Simulation summary

* HfAuAl (space group F-43m), -0.5% (001) biaxial strain: r²SCAN calculated band gap 0.81 eV
* Lu3TaO7 (space group C222_1), using the La3TaO7 cell parameters: optB88-vdW calculated band gap 3.39 eV
* AgCNS (space group C2/c), +3% shear strain between [010] and [100]: HSE calculated band gap 3.56 eV [measured: AgCNS (C2/c): band gap = 3.4 eV (powder, nanostructure, diffuse reflectance)]
* AuInSe2 (space group R3m), using the TlInSe2 cell parameters: HLE17 calculated band gap 0.00 eV
* Zr4S3Se2Te3 (space group P3m1), using the Mo4S3Se2Te3 cell parameters: HSE calculated band gap 0.00 eV
* Au5AgSi (space group P4/mmm): HSE calculated band gap 0.00 eV
* Cu2CdSiS2Te2 (space group C2): HLE17 calculated band gap 1.33 eV
* BaSr4N2Se2 (space group C2/m), using the BaSr4N2S2 cell parameters: PBEsol0 calculated band gap 2.26 eV
* Ba2AlSbO6 (space group Fm-3m): HSE calculated band gap 3.43 eV
* Li2SiS3 (space group Cc): HSE calculated band gap 4.32 eV
* Ag3CuCl4 (space group I-42m), +2.4% (100) biaxial strain: PBEsol+U calculated band gap 1.02 eV
* BaIr2Ru (space group R3m): HISS calculated band gap 0.00 eV
* Hf2ZnCu (space group P4/mmm): LAK calculated band gap 0.00 eV
* KH2N (space group Cm): HSE calculated band gap 3.35 eV
* BaSrBiSbO6 (space group Cm): r²SCAN calculated band gap 2.42 eV
* NaAlGeO4 (space group I-4), using the NaGaGeO4 cell parameters: evGW0@PBEsol calculated band gap 7.34 eV